Computed values

Ti2HfMoC4 (space group P2/m), +2.4% uniaxial strain along [001] by PBE => maximum distance from Mo to its first-shell neighbors 2.226 Å, average transverse strain -0.493 %
Sr2HfGeO6 (space group Fm-3m) by HSE06 => calculated energy gap 5.9 eV
Al4P2AsSb (space group Cm) by PBE => theoretical density 3.217 g/cm³, avg. NN distance r_NN 2.436 Å, unit-cell edge length a 13.48 Å, lattice parameter b 4.058 Å, c 7.027 Å, angle between the a and c axes of the conventional cell 100.0 °
Zr2GeSiO8 (space group C2/m) by r²SCAN => m_e* 0.47 m_e
fluorite-type CoSi2, +0.5% equibiaxial strain in (001) by MACE-MPA-0 (machine-learned potential) => average volume per atom 13 Å^3/atom; vs observed: unstrained CoSi2 (Fm-3m): volume 12.87 Å³/atom (diffraction)
rhombohedral NaNiO2, under 5 GPa by PBE => density of states N(E) averaged over approximately E_F ± 0.2 eV 0.566 states/eV per atom, average Fermi velocity 1.324 10⁵ m/s, spin polarisation of the electronic states near the Fermi level 99.97 %, largest atomic spin magnetic moment 0.756 Bohr magnetons; vs observed: NaNiO2 (monoclinic Jahn-Teller distorted layered structure, C2/m) at ambient pressure: ordered moment 1 μB (powder, for Ni, neutron diffraction)
Be15Hf6Co8 (space group Fm-3m) by PBE => net magnetization 0.0 μ_B/atom
ScGe2SbS5, sheet, +0.5% biaxial strain in its plane by PBE (remark: doubtful: the k-points may have missed a band edge, or a crossing of bands) => m_e* 1.36 m_e
MgPbSe2 (space group R3m) by PBEsol (remark: doubtful) => m_h* (harmonic average over directions) 0.604 m_e
InAuO (space group Cmme) by revPBE => formation energy -0.2 eV/atom
SiS2-type BeCl2, +2.4% equibiaxial strain in (001) by HSE03 => calculated energy gap 7.7 eV
HfZr2S6 (space group P-3m1) by rev-vdW-DF2 => calculated energy gap 0.8 eV
HfWO2 (space group P-6) by PBE => formation energy -1.4 eV/atom
Cs2MnCuI6 (space group P-3m1) by PBEsol => net magnetization 0.4 μ_B/atom
SnGeSi2O8 (space group P2/m), -2.4% biaxial strain in the (001) plane by rigid-ion Morse (force field) => average volume per atom 9 Å^3/atom
ordered AlSb0.25As0.75 (space group P-43m), -0.75% equibiaxial strain in (001) by MACE-MPA-0+D3(BJ) (machine-learned potential) (remark: without LO-TO splitting) => highest Γ-point phonon frequency 340 cm-1
La2YAl3O9 (space group P-3m1) by PBE => m_e* 0.55 m_e
SnSSe (space group P3m1), keeping the ZrSSe lattice by rev-vdW-DF2 => B_0 44 GPa
W2MoO9 (space group Cmmm), +2.25% shear, axes [001] and [010] by HSE06@PBE => calculated energy gap 1.8 eV
Nb3V3C4 (space group P4mm), at 2.5 GPa by r²SCAN => average volume per atom 12 Å^3/atom
YLuAl6O12 (space group P1) by PBE => average volume per atom 11 Å^3/atom
In6PAs3Sb2 (space group P3m1) by PET-MAD-S 1.6 (machine-learned potential) => G_VRH 23.27 GPa, Hill Young's modulus E_H 60.69 GPa, elastic modulus C11 87.03 GPa, elastic modulus C12 35.48 GPa, elastic modulus C13 30.94 GPa, elastic modulus C33 95.82 GPa
ordered AlSe0.25S0.75 (space group P-6m2) by PBE+D3(BJ) => m_e* 0.53 m_e
CuAu-ordered In0.5Ga0.5P (space group P-4m2) by PBE => calculated smallest valence-to-conduction band gap at the same k-point 0.683 eV; vs observed: In0.5Ga0.5P (alloy, F-43m): band gap 1.9 eV (298 K, direct, random alloy (disordered Ga/In))